Calculated properties

Crystal, Symmetry, observed, Theory, Average volume per atom [Å³ per atom]
tetragonal Br3ClF4Rb2Sc2, No. 107, -, MACE-MPA-0 (machine-learned potential), 25.8
rock-salt GaTe, Fm-3m, GaTe (C2/m): volume 29.94 Å³/atom (diffraction), revTPSS, 24.6